DFT results

| Formula | Space group | System | experimental value | Functional | Remark | Calculated band gap [eV] |
|---|---|---|---|---|---|---|
| Ga2PN | P-4m2, no. 115 | P-4m2 ordered phase | - | PBE+D3 | - | 0.00 |
| BP | F-43m, no. 216 | at the lattice parameters of BAs | unstrained BP (F-43m): band gap 2.0 eV (300 K) | GW (G0W0 from PBE) | - | 2.21 |
| CoMnLi2As2 | P-4m2, no. 115 | -2.4% (001) biaxial strain | - | GGA-PBE | - | 0.00 |
| SnGeSSe | P21/m, no. 11 | -1% (001) biaxial strain | - | HSE06@PBE | - | 0.80 |
| SiGeO4 | P21 | +1.5% biaxial strain in the (001) plane | - | HSE06 hybrid DFT | - | 6.14 |
| ZrSi2O6 | C222, no. 21 | uniaxially strained by +2% along [100], zero transverse strain | - | HSE06@PBE | - | 6.68 |
| Ti2ZrPb3O9 | Pmm2, no. 25 | - | - | HSE03 | - | 3.28 |
| CrNaSe2 | R-3m, no. 166 | +3% biaxial strain parallel to (0001), zero out-of-plane strain | - | r2SCAN meta-GGA | doubtful | 0.97 |